Task: estimate the PET-OMAD-S+D3(BJ) (machine-learned potential) result for Al6P2As3Sb [Pmm2].
Answer: B_0 73 GPa

Task: estimate the r2SCAN+D4 result for SrO2 [Cmcm] (-1% uniaxial strain along [100]).
Answer: frequency of the lowest Γ-point optical mode (negative values denote imaginary frequencies) 84.75 cm-1, average electronic part of the relative permittivity 2.678 and directionally averaged long-wavelength refractive index 1.636

Q: What does HISS give for YLuV2O8 [I-4m2]?
A: The stiffness matrix element C13 is 94.02 GPa, the stiffness matrix element C33 is 345.8 GPa, the stiffness matrix element C44 is 54.08 GPa, the VRH Poisson's ratio is 0.326, the v_L (polycrystal) is 6.557 km/s and the v_t (polycrystal) is 3.335 km/s.

Task: estimate the DD-r2SCANH result for OsSbS [P21/c].
Answer: calculated lowest direct bandgap 1.793 eV
Experiment gives it a band gap of 1.2 eV (powder, 300 K, handbook value).

Task: estimate the DFT-PBEsol result for CoSnCl5F [P1] (under 1 GPa).
Answer: magnetic moment per atom 0.4 μB/atom

Q: What does DFT-PBEsol give for GaB2NAs2 [P3m1]?
A: The cell volume per atom is 13 Å³ per atom.

Q: What does vdW-DF-cx give for Ag3Tl2BiO6 [C2/m] (-0.8% biaxial strain in the (100) plane)?
A: The cell volume per atom is 17 Å³ per atom.

Q: What does DFT-r2SCAN give for ordered In0.75Al0.25P [I-42m] ((100) plane strained biaxially by -1.6%)?
A: The calculated lowest direct bandgap is 1.697 eV.
In experiments on In0.75Al0.25P (alloy, P63mc), the band gap is 2.05 eV (nanostructure, 300 K, cathodoluminescence).

Task: estimate the DFT-PBEsol result for HfZrZn2Cu2Al2 [P-4m2].
Answer: density of states within about 0.2 eV of the Fermi energy 0.308 states/eV per atom, isotropic shear modulus μ (Hill approximation) 40.51 GPa, isotropic Young's modulus in the Voigt–Reuss–Hill (VRH) scheme 110.0 GPa, stiffness matrix element C11 190.5 GPa, stiffness matrix element C12 84.44 GPa and stiffness matrix element C13 109.5 GPa

Task: estimate the DFT-r2SCAN result for ScSi2TaO8 [I-4m2] (remark: without LO-TO splitting).
Answer: top zone-centre optical mode 1049 cm-1

Q: What does DFT-PBEsol give for MgAu2ZnGa [P3m1]?
A: The E_f is -0.4 eV per atom.

Q: What does GFN1-xTB (tight binding) give for ordered Sn0.2Si0.8C [I-4m2]?
A: The cell volume per atom is 12 Å³ per atom.

Task: estimate the GFN1-xTB (tight binding) result for ordered Sn0.6Si0.3Ge0.1 [R3m] (remark: without LO-TO splitting).
Answer: top zone-centre optical mode 373 cm-1

Q: What does DFT-PBEsol give for SrAg2SnSi [I4mm]?
A: The stiffness matrix element C33 is 115.7 GPa, the stiffness matrix element C44 is 34.89 GPa, the direction-averaged ω_p is 5.374 eV, the unscreened plasma energy in the basal plane is 4.882 eV, the bare c-axis plasma frequency ω_p,c is 6.244 eV and the ⟨ρλ⟩ (orientational average) is 15.47 10⁻¹⁶ Ω m².

Q: What does DFT-r2SCAN give for SrLaPd2Sb2 [P-3m1]?
A: The density of states within about 0.2 eV of the Fermi energy is 0.281 states/eV per atom.

Q: What does DFT-r2SCAN give for BaB2HfO6 [R-3] (uniaxial [11-20] strain of +2%) (remark: without LO-TO splitting)?
A: The top zone-centre optical mode is 1259 cm-1.